DFT results

DFT (PBEsol) gives L10 TiIr (ε_[110] = +1.6%, uniaxial) a cell volume per atom of 14.7 Å3/atom. In experiments on unstrained TiIr (P4/mmm), the volume is 14.74 Å³/atom (diffraction).
DFT (PBEsol) predicts that Cd2Hg3Se5 (space group R3m) has a cell volume per atom of 28.7 Å3/atom.
SevenNet-l3i5 (machine-learned potential) gives LuGa2Al2 (space group I4/mmm, no. 139) a cell volume per atom of 18.9 Å3/atom.
DFT (PBEsol) predicts that ScTaPd6 (space group Cmmm) has a cell volume per atom of 15.1 Å3/atom.
HSE06 hybrid DFT predicts that Ir4AgCu (space group Amm2, no. 38) (ε_[010] = -2.4%, uniaxial) has a cell volume per atom of 14.0 Å3/atom.
r2SCAN+D4 predicts that C16H11IS (space group P1, no. 1) has a cell volume per atom of 11.5 Å3/atom.
r2SCAN meta-GGA predicts that ScCr5N6 (space group C2/m) (at 4 GPa) has a cell volume per atom of 9.4 Å3/atom.
DFT-LDA predicts that InGa3P3Sb (space group P3m1, no. 156) has a cell volume per atom of 23.1 Å3/atom.
DFT (PBEsol) predicts that BaTeF6 (space group C2) has a cell volume per atom of 16.8 Å3/atom. In experiments on BaTeF6 (Fdd2), the volume is 16.11 Å³/atom (diffraction).
MACE-MPA-0 (machine-learned potential) gives hcp Cu (space group P6_3/mmc, no. 194) (+1.5% (0001) biaxial strain) a cell volume per atom of 12.3 Å3/atom. When unstrained Cu (Fm-3m) is measured, the volume is 11.50 Å³/atom (diffraction).
DFT-LDA predicts that Ba2Sc2O5 (space group P4/mmm) has a cell volume per atom of 15.0 Å3/atom.
r2SCAN meta-GGA gives LuMgF5 (space group C2/c, no. 15) a cell volume per atom of 13.6 Å3/atom.
PET-OMat-S (machine-learned potential) gives WNi2 (space group C2/m, no. 12) a cell volume per atom of 12.5 Å3/atom.
r2SCAN meta-GGA gives LuNi4Ga2Al (space group R-3m) (+1% biaxial strain in the (10-10) plane) a cell volume per atom of 13.9 Å3/atom.
r2SCAN meta-GGA gives MgC2 (space group P4_2/mnm, no. 136) (-0.8% (001) biaxial strain) a cell volume per atom of 12.6 Å3/atom.
rVV10 predicts that SbPbF7 (space group P-1, no. 2) has a cell volume per atom of 14.2 Å3/atom.